Calculated properties

Experiment gives HfO2 (P21/c) at ambient pressure a volume of 11.53 Å³/atom (diffraction). Calculations on tetragonal HfO$_2$ (under 10 GPa) with PET-OMAD-S (machine-learned potential) yield a volume of 10.4 Å³/atom.
With MACE-MPA-0+D3(BJ) (machine-learned potential), we obtain for In$_3$AlGa$_2$P$_3$As$_3$ in P31c, trigonal a volume of 24.3 Å³/atom.
With PET-MAD-S 1.6 (machine-learned potential), we obtain for B$_2$NP in Ima2, orthorhombic a shear modulus (Hill average) of 154.6 GPa, a Young's modulus (Hill average) of 377.4 GPa, a highest zone-centre vibration of the computed cell of 1021 cm⁻¹ and an energy relative to the R3m order of -9.726 meV/atom.
With DFT-r2SCAN, we obtain for an isolated sheet of C (ε$_{yy}$ = +2%, other strain components zero, y in-plane and ⊥ shortest lattice vector) (remark: doubtful: the k-mesh, or the interpolation on it, may be too coarse) an energy relative to the unstrained cell of 9.655 meV/atom and a uniaxial stress, positive in tension of 6.791 N/m.
In the lab, NbRu (Pm-3m) shows a volume of 16.14 Å³/atom (diffraction). With PET-MAD-S 1.6 (machine-learned potential), we obtain for B2 NbRu in Pm-3m a volume of 15.9 Å³/atom.
Calculations on ZnIn intermetallic in C2/m, monoclinic with PET-OMAD-S (machine-learned potential) yield a volume of 20.3 Å³/atom.
With LDA (VWN), we obtain for ordered Sc$_{0.5}$Ga$_{0.5}$N in P3m1, trigonal a mean electron mass of 0.22 m_e.
With DFT-PBEsol, we obtain for platinum nickel germanide (PtNiGe) in P6$_3$/mmc, hexagonal a density of states within about 0.2 eV of the Fermi level of 0.631 states/eV per atom.